Simulation summary

Within DFT (PBEsol), K2MgZrSe3S (space group C2/m, no. 12) (ordered C2/m structure with 44% unlike-atom pairs) is found to have a formation energy of -1.36 eV/atom.
ScHf2Fe9 (space group R-3m, no. 166) was studied in DFT (PBEsol), where its volume equals 12.9 Å³/atom.
Within SG4, Co2Ni2PtAl5 (space group P2/m, no. 10) is found to have a density of states within about 0.2 eV of the Fermi level of 0.561 states/eV per atom.
Within r²SCANh, YHBrI (space group P-3m1, no. 164) is found to have a theoretical smallest direct gap of 4.325 eV.
Rb3NbO8 (space group I-42m, no. 121) was studied in HSE06 hybrid DFT, where its theoretical band gap equals 4.64 eV.
Within DFT (PBEsol), ZrScZn4 (space group P63mc) (on the lattice of ScAgZn4) is found to have a density of states within about 0.4 eV of the Fermi level of 0.944 states/eV per atom, a shear modulus (Hill average) of 63.53 GPa, a Young's modulus (Hill average) of 163.1 GPa, an elastic constant C11 of 224.7 GPa, an elastic constant C12 of 96.90 GPa and an elastic constant C13 of 78.96 GPa.
Within PET-OMAD-S (machine-learned potential), Mg3BeZn2S6 (space group Cm, no. 8) is found to have a lowest optical phonon at the zone centre (negative if imaginary) of 66.75 cm⁻¹.
Cu8Al (space group I4/mmm, no. 139) was studied in r²SCAN+SOC, where its density of states within about 0.2 eV of the Fermi level equals 0.312 states/eV per atom.
Ni2CoSn (space group F-43m) was studied in HISS, where its net magnetic moment equals 0.69 μB/atom.
Within r2SCAN meta-GGA, Zn5SSe3Te (space group R3m, no. 160) is found to have a volume of 19.2 Å³/atom.
Hg4Zn3Se2Te5 (space group R3m, no. 160) ([1-100]–[0001] shear strain: +1.5%) was studied in PET-OMat-S (machine-learned potential), where its energy relative to the unstrained cell equals 0.323 meV/atom and its shear stress equals 0.218 GPa.
Within Hartree-Fock+SOC, TaP (space group I4_1md, no. 109) (ε = +2% along [001], all other strain components zero) is found to have an energy relative to the unstrained cell of 8.000 meV/atom and a uniaxial stress, positive in tension of 8.861 GPa.
Within DFT-LDA, CoFe2Si (space group Fm-3m, no. 225) is found to have a density of states within about 0.2 eV of the Fermi level of 1.312 states/eV per atom, a mean Fermi velocity of 1.865 10⁵ m/s, a spin polarisation near the Fermi level of -49.01 % and a largest spin moment on one atom of 1.578 μB.
Within r²SCAN+D3(BJ), C4H10Se (space group P1, no. 1) ((010)-plane biaxial strain: +1%) (remark: doubtful) is found to have a volume of 9.4 Å³/atom.
TiSnS2Se2 (space group P-3m1) was studied in r²SCAN+rVV10 (remark: doubtful: the gap is so narrow that the bands may be inverted), where its mean electron effective mass equals 0.82 m_e.
SrScAg2Ga2 (space group P-3m1, no. 164) was studied in r²SCAN-L, where its volume equals 22.2 Å³/atom.
Sn2BO3Br (space group P321, no. 150) was studied in vdW-DF3-opt2, where its mean electron effective mass equals 0.88 m_e.
Within r2SCAN meta-GGA, Ti2TaNb5 (space group P42/mmc) is found to have a density of states within about 0.4 eV of the Fermi level of 1.525 states/eV per atom.
Within r²SCAN+D3(BJ), C2H18CdN2O12S2 (space group P-1, no. 2) ((001)-plane biaxial strain: +0.8%) is found to have a volume of 8.9 Å³/atom. In experiments on unstrained C2H18CdN2O12S2 (P-1), the volume is 9.09 Å³/atom (293 K, diffraction).
Within HSE06+BSE, C3H5N9 (space group P-1, no. 2) (P = 1.5 GPa) is found to have a binding energy of the lowest direct exciton of 1.188 eV, an energy of the lowest bright exciton of 3.634 eV and a refractive index at 589 nm with excitons of 1.835.
Within SOGGA, Hg3ZnSe4 (space group Amm2, no. 38) ((100)-plane biaxial strain: +0.5%) is found to have an energy relative to the unstrained cell of 0.315 meV/atom and a mean in-plane stress, positive in tension of 0.411 GPa.
Within MACE-MPA-0 (machine-learned potential), TaCoIr (space group Pmmm, no. 47) is found to have a volume of 14.2 Å³/atom.
Au2Si (space group Fm-3m, no. 225) was studied in DFT (PBEsol), where its bulk modulus equals 139 GPa.
Within r2SCAN meta-GGA, Zr3Ir2Cu (space group Cmmm, no. 65) (ε = -4.5% along [001], all other strain components zero) is found to have a density of states within about 0.2 eV of the Fermi level of 0.633 states/eV per atom and a uniaxial stress, positive in tension of -10.65 GPa.